First-principles data

InGa4AlN6 (space group No. 156)
functional: GGA-PBEsol
isotropic shear modulus μ (Hill approximation): 94.74 GPa
Hill-averaged Young's modulus: 241.3 GPa
elastic modulus C11: 312.9 GPa
elastic modulus C12: 118.4 GPa

L12 AgAu3 (space group No. 221)
functional: PET-MAD-S 1.6 (machine-learned potential)
isotropic shear modulus μ (Hill approximation): 23.38 GPa
Hill-averaged Young's modulus: 65.63 GPa
alloy formation energy referenced to the Fm-3m phases of gold and silver: -30.42 meV/atom

Al8Te2Se3S3 (space group No. 156)
functional: PET-OMat-S+D3(BJ) (machine-learned potential)
isotropic shear modulus μ (Hill approximation): 17.02 GPa
Hill-averaged Young's modulus: 42.89 GPa
elastic modulus C11: 86.95 GPa
elastic modulus C12: 20.48 GPa
elastic modulus C13: 10.80 GPa
elastic modulus C33: 36.34 GPa

Ta2WMo2 (space group Fmmm)
functional: EAM (force field)
isotropic shear modulus μ (Hill approximation): 100.3 GPa
Hill-averaged Young's modulus: 264.7 GPa

Hf2ZrTi3NiAl2 (space group Pm)
functional: SevenNet-0 (machine-learned potential)
isotropic shear modulus μ (Hill approximation): 17.94 GPa
Hill-averaged Young's modulus: 50.83 GPa
frequency of the highest optical mode at Γ in the computed cell: 275.4 1/cm
energy relative to the composition-weighted average of Hf3Ti3NiAl2 and Zr3Ti3NiAl2 in their Amm2 forms: 4.454 meV/atom

In2GaAlSb4 (space group No. 8)
functional: PET-OMAD-S+D3(BJ) (machine-learned potential)
isotropic shear modulus μ (Hill approximation): 22.49 GPa
Hill-averaged Young's modulus: 58.65 GPa
ν_VRH: 0.304
calculated Vickers hardness (empirical relation): 3.395 GPa
polycrystalline longitudinal sound velocity: 3.797 km s⁻¹
polycrystalline shear wave velocity: 2.014 km s⁻¹

Ga5AlSbP5 (space group Cm)
functional: PET-MAD-S 1.6 (machine-learned potential)
isotropic shear modulus μ (Hill approximation): 43.97 GPa
Hill-averaged Young's modulus: 109.7 GPa
frequency of the highest optical mode at Γ in the computed cell: 442.9 1/cm
energy relative to the composition-weighted average of Ga5AlSb6 and Ga5AlP6 in their Cm forms: 40.32 meV/atom

PbSbAsO6 (space group No. 149)
functional: MACE-MPA-0 (machine-learned potential)
isotropic shear modulus μ (Hill approximation): 47.21 GPa
Hill-averaged Young's modulus: 122.2 GPa
frequency of the highest optical mode at Γ in the computed cell: 656.3 1/cm
ν_VRH: 0.294
polycrystalline longitudinal sound velocity: 5.007 km s⁻¹
polycrystalline shear wave velocity: 2.703 km s⁻¹

Mg2SnSiN4 (space group Pc)
functional: GGA-PBEsol
isotropic shear modulus μ (Hill approximation): 76.57 GPa
Hill-averaged Young's modulus: 196.0 GPa
frequency of the highest optical mode at Γ in the computed cell: 827.1 1/cm

ilmenite-type calcium tin oxide
functional: GGA-PBE
isotropic shear modulus μ (Hill approximation): 55.06 GPa
Hill-averaged Young's modulus: 143.4 GPa
elastic modulus C11: 224.9 GPa
elastic modulus C12: 109.8 GPa
elastic modulus C13: 69.34 GPa
elastic modulus C33: 165.2 GPa
observed: CaSnO3 (Pnma): shear modulus = 89.3 GPa (powder, ultrasonic interferometry)

BaSrZrTiO6 (space group F-43m)
functional: MACE-MPA-0+D3(BJ) (machine-learned potential)
isotropic shear modulus μ (Hill approximation): 94.12 GPa
Hill-averaged Young's modulus: 237.1 GPa
frequency of the highest optical mode at Γ in the computed cell: 796.1 1/cm
ν_VRH: 0.260
polycrystalline longitudinal sound velocity: 7.183 km s⁻¹
polycrystalline shear wave velocity: 4.092 km s⁻¹

Na6SbPS8 (space group P-4)
functional: MACE-MPA-0 (machine-learned potential)
isotropic shear modulus μ (Hill approximation): 4.77 GPa
Hill-averaged Young's modulus: 13.34 GPa
frequency of the highest optical mode at Γ in the computed cell: 496.0 1/cm
energy relative to the composition-weighted average of Na3PS4 and Na3SbS4 in their P-421c forms: -0.602 meV/atom
ν_VRH: 0.399
polycrystalline longitudinal sound velocity: 3.400 km s⁻¹

TiW4 (space group Fmmm)
functional: PET-MAD-S 1.6 (machine-learned potential)
isotropic shear modulus μ (Hill approximation): 93.78 GPa
Hill-averaged Young's modulus: 243.7 GPa

Ta2NbSi6 (space group C222)
functional: PET-MAD-S 1.6 (machine-learned potential)
isotropic shear modulus μ (Hill approximation): 139.8 GPa
Hill-averaged Young's modulus: 326.3 GPa

Sn2GeSe6 (space group No. 162)
functional: PBE+D3(BJ)
isotropic shear modulus μ (Hill approximation): 19.66 GPa
Hill-averaged Young's modulus: 49.73 GPa
elastic modulus C11: 109.5 GPa
elastic modulus C12: 30.49 GPa
elastic modulus C13: 16.36 GPa

fergusonite lanthanum orthoniobate (space group No. 15)
functional: GGA-PBEsol
isotropic shear modulus μ (Hill approximation): 53.51 GPa
Hill-averaged Young's modulus: 140.8 GPa
ν_VRH: 0.316
polycrystalline longitudinal sound velocity: 5.739 km s⁻¹
polycrystalline shear wave velocity: 2.979 km s⁻¹
elastic Debye temperature θ_D: 416.1 K

Al4P2S3 (space group No. 187)
functional: PET-OMAD-S (machine-learned potential)
isotropic shear modulus μ (Hill approximation): 22.71 GPa
Hill-averaged Young's modulus: 62.56 GPa
elastic modulus C11: 166.0 GPa
elastic modulus C12: 84.90 GPa
elastic modulus C13: 31.29 GPa
elastic modulus C33: 148.8 GPa

Ca2Ni6P5 (space group No. 139)
functional: PET-OMat-S (machine-learned potential)
isotropic shear modulus μ (Hill approximation): 69.22 GPa
Hill-averaged Young's modulus: 175.7 GPa
elastic modulus C11: 232.4 GPa
elastic modulus C12: 64.55 GPa
elastic modulus C13: 82.22 GPa
elastic modulus C33: 218.8 GPa

GaAl7As4Sb4 (space group No. 8)
functional: PET-MAD-S 1.6 (machine-learned potential)
isotropic shear modulus μ (Hill approximation): 33.33 GPa
Hill-averaged Young's modulus: 84.14 GPa
ν_VRH: 0.262
calculated Vickers hardness (empirical relation): 5.033 GPa

Mg4Ti2SiGeO12 (space group No. 146)
functional: SevenNet-l3i5+D3(BJ) (machine-learned potential)
isotropic shear modulus μ (Hill approximation): 88.10 GPa
Hill-averaged Young's modulus: 227.4 GPa
elastic modulus C11: 342.5 GPa
elastic modulus C12: 154.9 GPa
elastic modulus C13: 95.42 GPa
elastic modulus C33: 276.0 GPa

Ga8P6AsSb (space group Cm)
functional: GFN1-xTB (tight binding)
isotropic shear modulus μ (Hill approximation): 34.24 GPa
Hill-averaged Young's modulus: 87.32 GPa
frequency of the highest optical mode at Γ in the computed cell: 335.6 1/cm

Li2Au3Sn (space group No. 12)
functional: SevenNet-0 (machine-learned potential)
isotropic shear modulus μ (Hill approximation): 10.94 GPa
Hill-averaged Young's modulus: 30.86 GPa

La2TeSO2 (space group No. 39)
functional: MACE-MPA-0 (machine-learned potential)
isotropic shear modulus μ (Hill approximation): 30.52 GPa
Hill-averaged Young's modulus: 81.60 GPa
frequency of the highest optical mode at Γ in the computed cell: 440.9 1/cm
energy relative to the composition-weighted average of LaSO and LaTeO in their Cmce forms: -4.789 meV/atom
ν_VRH: 0.337
polycrystalline longitudinal sound velocity: 4.530 km s⁻¹

Cd6S4TeSe (space group C222)
functional: Stillinger-Weber (force field)
isotropic shear modulus μ (Hill approximation): 34.33 GPa
Hill-averaged Young's modulus: 85.58 GPa
frequency of the highest optical mode at Γ in the computed cell: 373.5 1/cm
energy relative to the composition-weighted average of Cd3S2Se and Cd3S2Te in their I-4m2 forms: 3.789 meV/atom
ν_VRH: 0.246
polycrystalline longitudinal sound velocity: 4.417 km s⁻¹

Zr4C3N (space group No. 221)
functional: r²SCAN
isotropic shear modulus μ (Hill approximation): 184.5 GPa
Hill-averaged Young's modulus: 440.8 GPa
energy relative to the composition-weighted average of ZrN and ZrC in their Fm-3m forms: -45.90 meV/atom

Ge3As4 (space group No. 215)
functional: r²SCAN
isotropic shear modulus μ (Hill approximation): 35.36 GPa
Hill-averaged Young's modulus: 87.57 GPa
elastic modulus C11: 92.24 GPa
elastic modulus C12: 37.60 GPa
elastic modulus C44: 42.01 GPa
ν_VRH: 0.238

LiNbS3 (space group No. 148)
functional: SevenNet-l3i5 (machine-learned potential)
isotropic shear modulus μ (Hill approximation): 15.28 GPa
Hill-averaged Young's modulus: 40.12 GPa
elastic modulus C11: 69.39 GPa
elastic modulus C12: 30.79 GPa
elastic modulus C13: 20.84 GPa
elastic modulus C33: 47.01 GPa

ScGe2SbTe5 (space group No. 156)
functional: LDA
isotropic shear modulus μ (Hill approximation): 31.50 GPa
Hill-averaged Young's modulus: 77.62 GPa
elastic modulus C11: 93.71 GPa
elastic modulus C12: 24.16 GPa

In6SbAs2P3 (space group No. 157)
functional: GGA-PBE
isotropic shear modulus μ (Hill approximation): 25.39 GPa
Hill-averaged Young's modulus: 65.20 GPa
frequency of the highest optical mode at Γ in the computed cell: 292.1 1/cm
energy relative to the composition-weighted average of In2AsP and In2SbP in their P3m1 forms: -0.440 meV/atom
ν_VRH: 0.284
calculated Vickers hardness (empirical relation): 3.833 GPa

AuAg9Bi2 (space group No. 65)
functional: PET-MAD-S 1.6 (machine-learned potential)
isotropic shear modulus μ (Hill approximation): 17.77 GPa
Hill-averaged Young's modulus: 49.94 GPa
frequency of the highest optical mode at Γ in the computed cell: 133.9 1/cm
ν_VRH: 0.406
polycrystalline longitudinal sound velocity: 3.148 km s⁻¹
polycrystalline shear wave velocity: 1.254 km s⁻¹

Zn2SnSiO6 (space group No. 8)
functional: GGA-PBE
isotropic shear modulus μ (Hill approximation): 36.86 GPa
Hill-averaged Young's modulus: 95.69 GPa
frequency of the highest optical mode at Γ in the computed cell: 765.9 1/cm
energy relative to the composition-weighted average of ZnSnO3 and ZnSiO3 in their C2/m forms: 68.64 meV/atom
ν_VRH: 0.298
polycrystalline longitudinal sound velocity: 5.061 km s⁻¹

HfWCo2Si2 (space group No. 26)
functional: PET-OMat-S (machine-learned potential)
isotropic shear modulus μ (Hill approximation): 117.1 GPa
Hill-averaged Young's modulus: 297.1 GPa